Computed values

PBEsol run on CeScSi-type GdTiGe, -3% biaxial strain parallel to (001), zero out-of-plane strain finished: magnetic moment per atom = 2.76 μ_B/atom [lab value: unstrained GdTiGe (I4/mmm): saturation moment per atom = 2.333 μB (polycrystal, 10 K, saturation magnetisation)]
vdW-DF-cx run on rock-salt columbium carbide finished: bulk modulus B_0 = 315 GPa [lab value: bulk modulus = 300 GPa (room-temperature experiment of Brown et al. 1966)]
HSE06 run on caesium silver antimony chloride (space group P4/mmm) finished: computed electronic band gap = 0.00 eV
PET-OMat-S (machine-learned potential) run on KLiH2S2 (space group P-4m2), at 8 gigapascals finished: mean atomic volume = 15.0 A^3/atom
MACE-MPA-0 (machine-learned potential) run on MoAg (space group Cmmm), +1.6% biaxial strain in the (001) plane finished: strain energy E_s = 9.233 meV/atom, average in-plane stress (tensile positive) = 5.424 GPa
PBEsol run on In2Ga2Al3As7 (space group I-4m2) finished: computed E_g (direct) = 0.687 eV
MACE-MPA-0 (machine-learned potential) run on InPS4 (space group I-4), under uniaxial strain of +2% in the [100] direction finished: mean atomic volume = 25.8 A^3/atom [lab value: unstrained InPS4 (I-4): volume = 23.87 Å³/atom (diffraction)]
RPBE run on LaYTa2O8 (space group C2) finished: direction-averaged hole mass m_h (harmonic mean) = 2.101 m_0
PBE run on Zn2SnSiO6 (space group R3) finished: electron band mass = 0.24 m_0
rigid-ion Morse (force field) run on Mg2ScAl3O8 (space group R-3m) finished: C44 = 71.71 GPa, Poisson's ratio ν_H in the Hill approximation = 0.322, polycrystalline longitudinal sound velocity = 9.190 km s⁻¹, transverse elastic wave velocity in the polycrystal = 4.708 km s⁻¹, θ_D from the mean sound velocity = 726.4 K
optB88-vdW run on indium(II) sulfide, two-dimensional crystal finished: ionization potential (IP) = 6.68 eV
SevenNet-0 (machine-learned potential) run on purple plague (gold dialuminide) (space group Fm-3m) finished: bulk modulus B_0 = 107 GPa
r2SCAN+D3(BJ) run on Ga5AsSb4 (space group I-4) finished: computed electronic band gap = 0.58 eV [lab value: GaAs0.2Sb0.8 (alloy, F-43m): band gap = 0.68 eV (polycrystal, 300 K, optical)]
PBE run on Pd3Ge (space group Pm-3m) finished: E_form = -0.37 eV/atom
PBE run on Cs2LiInCl6 (space group P4/mmm) finished: electron band mass = 0.65 m_0
r2SCAN+rVV10 run on Sn4S3Se5 (space group P3m1) finished: computed electronic band gap = 0.00 eV
r²SCAN run on fluorite-type cobalt disilicide (space group Fm-3m) finished: mean atomic volume = 12.5 A^3/atom [lab value: volume = 12.87 Å³/atom (diffraction)]
PBEsol run on O'3-sodium nickel dioxide, biaxially strained by -3.6% in the (001) plane finished: DOS within ~0.2 eV of E_F = 0.263 states/eV per atom, Fermi-surface average of v_F = 1.438 10⁵ m/s, spin polarisation in the vicinity of the Fermi level = 92.57 %, largest on-site spin moment = 0.699 μB, strain energy E_s = 25.15 meV/atom, average in-plane stress (tensile positive) = -11.76 GPa [lab value: unstrained NaNiO2 (monoclinic Jahn-Teller distorted layered structure, C2/m): ordered moment = 1 μB (powder, for Ni, neutron diffraction)]
r²SCAN run on MnFeNi6 (space group P4/mmm) finished: magnetic moment per atom = 1.33 μ_B/atom
r²SCAN run on spinel nickel(II) chromite (space group Fd-3m), biaxially strained by +4.5% in the (001) plane finished: DOS within ~0.4 eV of E_F = 0.353 states/eV per atom, spin polarisation in the vicinity of the Fermi level = 100 %, largest on-site spin moment = 2.857 μB, strain energy E_s = 9.843 meV/atom, average in-plane stress (tensile positive) = 9.247 GPa [lab value: unstrained NiCr2O4 (Fddd): ordered moment = 1.83 μB (for Ni, 2 K, neutron powder diffraction)]
SCAN run on GeHf3O8 (space group P312) finished: computed E_g (direct) = 5.064 eV
r²SCAN run on Cu2TaCo3 (space group Cm) (remark: doubtful: it includes the strain energy of another functional's geometry) finished: E_form = 0.16 eV/atom
WC run on PdAg3 (space group P-6m2) finished: mean atomic volume = 16.2 A^3/atom
PBE run on TiTaB2 (space group R-3m) finished: D_calc = 8.745 g/cc, average nearest-neighbor distance ⟨d_NN⟩ = 2.277 angstrom, unit-cell parameter a = 3.232 angstrom, cell length c = 15.77 angstrom, mean distance between the boron site and the 6 closest atoms = 2.282 angstrom
PBEsol run on Ga2ScAlO6 (space group R3), R3 ordering, 100% unlike pairs finished: mean atomic volume = 9.9 A^3/atom
r²SCAN run on CaCl2-type vanadium(IV) oxide (remark: doubtful: it includes the strain energy of another functional's geometry) finished: E_form = -2.66 eV/atom [lab value: VO2 (P21/c): formation enthalpy = -713 kJ/mol, or -2.46 eV/atom (298 K)]
HSE06@PBE run on CdGe2SiS5 (space group Cm) finished: computed electronic band gap = 0.68 eV
r²SCAN run on RuIrO4 (space group P-42_1m), biaxially strained by +3% in the (110) plane finished: (110) out-of-plane strain = -1.411 %
HSE06@PBE run on GaAl2As3 (space group P3m1), +1.6% axial strain along [1-100] at fixed cross-section finished: computed electronic band gap = 1.71 eV
PBEsol run on Fe3NiB2 (space group Fmm2), under uniaxial strain of -3% in the [001] direction finished: unit-cell parameter a = 4.218 angstrom, unit-cell parameter b = 7.083 angstrom, cell length c = 6.880 angstrom, D_calc = 8.008 g/cc, average nearest-neighbor distance ⟨d_NN⟩ = 2.116 angstrom, minimum first-shell coordination distance d_min of Fe = 2.106 angstrom
PBEsol run on Ta3Nb3CN5 (space group Cm), +1.6% biaxial strain parallel to (001), zero out-of-plane strain finished: DOS within ~0.4 eV of E_F = 0.284 states/eV per atom, strain energy E_s = 13.08 meV/atom, average in-plane stress (tensile positive) = 12.27 GPa
PBEsol run on SnMoS4 (space group Imma), at 0.5 gigapascals finished: mean atomic volume = 21.5 A^3/atom